Simulation summary

r2SCAN+D3 gives 1T-ZrSe2 a V/N of 25.5 Å^3/atom.

PET-MAD (a learned potential that was trained on r2SCAN), at its own relaxed structure and not DFT's gives TiCl4 (P21/c) a V/N of 31.7 Å^3/atom. Measurements on it find a volume of 29.62 Å³/atom (150 K, diffraction).

rev-vdW-DF2 gives CaMgSi2O6 diopside a V/N of 11.1 Å^3/atom. In experiments on it, the volume is 10.98 Å³/atom (diffraction).

r2SCAN+rVV10 gives xenotime YbPO4 a V/N of 11.5 Å^3/atom. Measurements on it find a volume of 11.52 Å³/atom (diffraction).

r2SCAN+D4 gives tetragonal Mn2Sb (P4/nmm) a V/N of 18.4 Å^3/atom. Measurements on Mn2Sb (P4/nmm) find a volume of 18.17 Å³/atom (diffraction).

HSE06+D3 gives TeCl4 (C2/c) a V/N of 29.2 Å^3/atom. As measured, it has a volume of 29.59 Å³/atom (173 K, diffraction).

AM05 gives skutterudite LaOs4Sb12 a V/N of 23.6 Å^3/atom.

PBE predicts that AlB2-type HfB2 (P6/mmm) has a V/N of 10.0 Å^3/atom. In experiments on HfB2 (P6/mmm), the volume is 9.90 Å³/atom (diffraction).

PBE predicts that β-Nb3Br8 has a V/N of 29.4 Å^3/atom. As measured, it has a volume of 25.64 Å³/atom (diffraction).

PBE+D3 predicts that monoclinic Nd2Ti2O7 (P21) has a V/N of 12.4 Å^3/atom. In the lab, it shows a volume of 12.25 Å³/atom (diffraction).

PBE0 predicts that K2Ce(PO4)2 (I41/amd) has a V/N of 15.9 Å^3/atom. In the lab, K2Ce(PO4)2 (I41/amd) shows a volume of 15.86 Å³/atom (diffraction).

LAK predicts that K3GdF6 (P21/c) has a V/N of 18.5 Å^3/atom.